Task: estimate the PET-OMat-S (machine-learned potential) result for HfVCSi (space group P4/mmm) (remark: without LO-TO splitting).
Answer: highest zone-center phonon 504 cm⁻¹

Q: What does PBEsol give for AlHfN3Zr (space group I4mm, No. 107) (remark: without LO-TO splitting)?
A: The highest zone-center phonon is 650 cm⁻¹.

Q: What does PBE give for hcp Cd (space group P63/mmc, No. 194) (remark: without LO-TO splitting)?
A: The highest zone-center phonon is 97 cm⁻¹.

Q: What does PBE give for hcp Y ((0001) in-plane biaxial strain of +1.5%) (remark: without LO-TO splitting)?
A: The highest zone-center phonon is 157 cm⁻¹.

Q: What does PET-OMAD-S (machine-learned potential) give for zinc-blende GaAs (space group F-43m) (at 6 GPa) (remark: without LO-TO splitting)?
A: The highest zone-center phonon is 285 cm⁻¹.
In experiments on GaAs (F-43m) at ambient pressure, the highest zone-centre phonon is 269 cm⁻¹ (far-infrared ellipsometry).

Q: What does PBE+D3 give for AlAs (uniaxial strain ε = +0.8% along [001]) (remark: without LO-TO splitting)?
A: The highest zone-center phonon is 351 cm⁻¹.
Experimentally, unstrained AlAs (zinc blende, F-43m) has a highest zone-centre phonon of 363 cm⁻¹ (Raman).

Task: estimate the PBEsol result for AlRuTi2 (space group P4/mmm, No. 123) (remark: without LO-TO splitting).
Answer: highest zone-center phonon 320 cm⁻¹

Q: What does PBEsol give for MoRu (space group R-3m, No. 166) (in the RuRh lattice) (remark: without LO-TO splitting)?
A: The highest zone-center phonon is 206 cm⁻¹.

Task: estimate the r2SCAN result for VGa2 (space group P6/mmm) (remark: without LO-TO splitting).
Answer: highest zone-center phonon 225 cm⁻¹

Task: estimate the PBEsol result for AlCuTi2 (space group P3m1, No. 156) (remark: without LO-TO splitting).
Answer: highest zone-center phonon 323 cm⁻¹

Task: estimate the PBEsol result for AuCu3-type In3Y (remark: without LO-TO splitting).
Answer: highest zone-center phonon 166 cm⁻¹

Task: estimate the PBEsol result for cubic Laves phase Rh2Sr (remark: without LO-TO splitting).
Answer: highest zone-center phonon 229 cm⁻¹

Q: What does PBE give for rock-salt HNa (P = 12 GPa) (remark: without LO-TO splitting)?
A: The highest zone-center phonon is 808 cm⁻¹.
Experimentally, HNa (Fm-3m) at ambient pressure has a highest zone-centre phonon of 500.3 cm⁻¹ (powder, zone-centre TO phonon).

Task: estimate the LDA result for alpha-CTa2 (P = 3 GPa) (remark: without LO-TO splitting).
Answer: highest zone-center phonon 685 cm⁻¹

Task: estimate the LDA result for InP (remark: without LO-TO splitting).
Answer: highest zone-center phonon 305 cm⁻¹
Measurements on InP (F-43m) find a highest zone-centre phonon of 302 cm⁻¹ (zinc blende, confocal micro-Raman).

Q: What does r2SCAN give for L12 Ga3Sc ((111) in-plane biaxial strain of -0.75%) (remark: without LO-TO splitting)?
A: The highest zone-center phonon is 263 cm⁻¹.